At the r2SCAN meta-GGA level, GaIn5As6 (C222) (remark: without LO-TO splitting) shows a highest-frequency Γ mode without LO–TO splitting of 238 cm⁻¹.
According to r2SCAN meta-GGA, TaGaBa2O6 (Fm-3m) (remark: without LO-TO splitting) has a highest-frequency Γ mode without LO–TO splitting of 789 cm⁻¹.
At the r2SCAN meta-GGA level, Zn2AuMg3 (P4/mmm) shows an out-of-plane (c-axis) ρλ product of 10.33 10⁻¹⁶ Ω m².
At the r2SCAN meta-GGA level, Ag2MgSr3 (P4/mmm) shows a cell volume per atom of 32.0 Å^3/atom.
According to MVS, GaIn3Ag4O8 (P-3m1) (remark: doubtful) has a hole eff. mass (directional harmonic avg.) of 2.446 mₑ.
According to DFT (PBEsol), Ag2Y (I4/mmm) has a heat of formation of -0.35 eV per atom. Experimentally, it has a formation enthalpy of -79.8 kJ/mol (high-temperature direct synthesis calorimetry).
According to r2SCAN meta-GGA, ZnCdMg2Se4 (Cm) ((001) biaxial strain, ε∥ = +1.6%, ε⊥ = 0) has an average nearest-neighbor distance ⟨dNN⟩ of 2.551 Å, a shortest Zn nearest-neighbour distance of 2.496 Å and a maximum first-shell Zn–neighbour separation r_max of 2.548 Å.
According to DFT (PBEsol), InAl2Co4Ge (Pmmm) has a computed band-gap energy of 0.00 eV.
According to r2SCAN meta-GGA, RbSe (P-6m2) has a frequency of the lowest Γ-point optical mode (negative values denote imaginary frequencies) of 63.89 cm⁻¹, a κl,avg (300 K) of 0.598 W/mK, a lattice thermal conductivity perpendicular to the c axis at 300 K of 0.667 W/mK, a phonon thermal conductivity along the c-axis at 300 K of 0.458 W/mK and a lattice thermal conductivity (κxx + κyy + κzz)/3 at 300 K with one isotope per element of 0.599 W/mK.
According to HSE06 hybrid DFT, Au2Hf (I4/mmm) has a heat of formation of -0.57 eV per atom.
According to MACE-MPA-0 (machine-learned potential), AuGa2AlSb4 (C2/m) (remark: without LO-TO splitting) has a highest-frequency Γ mode without LO–TO splitting of 208 cm⁻¹.
At the HSE06 hybrid DFT level, SnSiO4 (P2221) shows a computed band-gap energy of 4.76 eV.
At the r2SCAN meta-GGA level, TiSiC2 (P-4m2) (uniaxial [001] strain of -2%) shows a lattice parameter a of 3.203 Å, a c of 9.073 Å, a mass per unit volume of 3.567 g/cc, an average nearest-neighbor distance ⟨dNN⟩ of 1.941 Å, a shortest C nearest-neighbour distance of 1.899 Å and a maximum first-shell C–neighbour separation r_max of 2.031 Å.
According to DFT (PBEsol), ZnTi2N MAX phase ((0001) biaxial strain, ε = +2%) has a frequency of the lowest Γ-point optical mode (negative values denote imaginary frequencies) of 83.67 cm⁻¹.
At the DFT (PBEsol) level, AlB3N4 (P-43m) (uniaxial [111] strain of -3%) (remark: without LO-TO splitting) shows a highest-frequency Γ mode without LO–TO splitting of 1047 cm⁻¹.
At the DFT-LDA level, Ta2NbAsP2 (Amm2) shows an average DOS within approximately ±0.2 eV of the Fermi level of 0.175 states/eV per atom.
At the PET-MAD-S 1.6 (machine-learned potential) level, Al2V3Ti3C4 (P-3m1) shows a Hill shear modulus of 135.4 GPa, an E_Hill of 316.5 GPa, an elastic stiffness constant C11 of 334.2 GPa, an elastic stiffness constant C12 of 62.65 GPa, an elastic stiffness constant C13 of 80.50 GPa and an elastic stiffness constant C33 of 317.6 GPa.
According to PET-OMAD-S (machine-learned potential), zinc oxide ((10-10) biaxial strain, ε = -2%) (remark: without LO-TO splitting) has a highest-frequency Γ mode without LO–TO splitting of 530 cm⁻¹. Measurements on unstrained ZnO (P63mc) find a highest zone-centre phonon of 551.7 cm⁻¹ (single crystal, 10 K, inelastic neutron scattering).
According to MACE-MPA-0+D3(BJ) (machine-learned potential), cubic antiperovskite Sr3GeO (Pm-3m) has a cell volume per atom of 24.8 Å^3/atom. When Sr3GeO (Pnma) is measured, the volume is 25.73 Å³/atom (diffraction).
At the r2SCAN meta-GGA level, stannite CuZn2InS4 (I-42m) (+1.6% uniaxial strain along [110]) shows an elastic strain energy of 1.356 meV per atom and a uniaxial stress (tension positive) of 1.332 GPa.
According to DFT (PBEsol), Ba2SrNa (F-43m) (remark: without LO-TO splitting) has a highest-frequency Γ mode without LO–TO splitting of 105 cm⁻¹.
At the DFT (PBEsol) level, Cu2MgGeTe3Se (Cm) shows a Hill shear modulus of 20.30 GPa, an E_Hill of 54.14 GPa, a Poisson's ratio from the Hill-averaged bulk and shear moduli of 0.333, a longitudinal wave velocity of the polycrystalline aggregate of 3.877 km/s, a polycrystalline shear wave velocity of 1.939 km/s and a ΘD (elastic) of 217.6 K.
At the DFT (PBEsol) level, Mn7S3Te4 (Imm2) (remark: not the ground state) shows a cell volume per atom of 25.4 Å^3/atom.
At the MS1 level, CrMo2VO6 (R3) (remark: doubtful: it includes the strain energy of another functional's geometry) shows a heat of formation of -1.81 eV per atom.